Calculated properties

hcp lutecium
functional: PET-OMAD-S (machine-learned potential)
cell volume per atom: 27 Å³ per atom
observed: volume 29.50 Å³/atom (diffraction)

KF [Fm-3m]
functional: PET-OMAD-S (machine-learned potential)
cell volume per atom: 19 Å³ per atom
observed: volume 19.11 Å³/atom (diffraction)

L12 LaPd3 [#221], biaxially strained by -3.6% in the (001) plane
functional: AM05
cell volume per atom: 17 Å³ per atom
observed: unstrained LaPd3 (Pm-3m): volume 18.98 Å³/atom (diffraction)

gallium monophosphide
functional: PBE
cell volume per atom: 21 Å³ per atom
observed: volume 20.24 Å³/atom (diffraction)

yttrium hexaboride [#221], at a pressure of 7.5 GPa
functional: r2SCAN
cell volume per atom: 9 Å³ per atom

D022 NbAl3 [I4/mmm]
functional: PBE
cell volume per atom: 16 Å³ per atom

rock-salt scandium monoselenide
functional: r2SCAN
cell volume per atom: 20 Å³ per atom
observed: volume 20.09 Å³/atom (diffraction)

hexagonal rhenium diboride, at a pressure of 8 GPa
functional: r2SCAN
cell volume per atom: 9 Å³ per atom
observed: ReB2 (P63/mmc) at ambient pressure: volume 9.08 Å³/atom (diffraction)

TiTa3 [Cmmm]
functional: EAM (force field)
cell volume per atom: 18 Å³ per atom

HfTaCN [P3m1]
functional: r2SCAN
cell volume per atom: 11 Å³ per atom

fluorite-type cobalt disilicide [#225], at a pressure of 4 GPa
functional: AM05
cell volume per atom: 12 Å³ per atom
observed: CoSi2 (Fm-3m) at ambient pressure: volume 12.87 Å³/atom (diffraction)

InAuPdCu [P3m1]
functional: PBEsol
cell volume per atom: 18 Å³ per atom